Calculated properties

[r²SCAN+SOC] Mg2PtPd3 (space group No. 65): V/N = 15 A^3/atom
[r²SCAN+D3(BJ)] Hf4Se7Te (space group No. 156): V/N = 26 A^3/atom
[r²SCAN] La2Fe2O3S2 (space group No. 139), uniaxial strain ε = +2.4% along [110]: V/N = 16 A^3/atom
[PBEsol] Cr3Ir (space group Pm-3n), at 5 GPa: V/N = 12 A^3/atom; vs expt.: Cr3Ir (Pm-3n) at ambient pressure: volume 12.71 Å³/atom (diffraction)
[BEEF-vdW] In5GaP4Sb2 (space group No. 25), (010) in-plane biaxial strain of +1.6%: V/N = 30 A^3/atom
[SCAN] B2 PtAl (space group No. 221): V/N = 14 A^3/atom
[PET-MAD-S 1.6 (machine-learned potential)] YNiSb (space group No. 216), (001) in-plane biaxial strain of +1.6%: V/N = 22 A^3/atom; vs expt.: unstrained YNiSb (F-43m): volume 20.96 Å³/atom (diffraction)
[PET-MAD-S 1.6 (machine-learned potential)] Fr2PdF5 (space group No. 123), (001) in-plane biaxial strain of -1%: V/N = 22 A^3/atom
[CHGNet 0.3.0+D3(BJ) (machine-learned potential)] ScGaNb2O8 (space group No. 2), (010) in-plane biaxial strain of +4.5%: V/N = 12 A^3/atom
[PET-MAD-S 1.6 (machine-learned potential)] InGa3Al4As8 (space group No. 5), P = 3 GPa: V/N = 23 A^3/atom
[SevenNet-0+D3(BJ) (machine-learned potential)] C8H26Al2N4 (space group No. 2), P = 6 GPa: V/N = 6 A^3/atom
[r²SCAN] V3MoGe8 (space group No. 71): V/N = 15 A^3/atom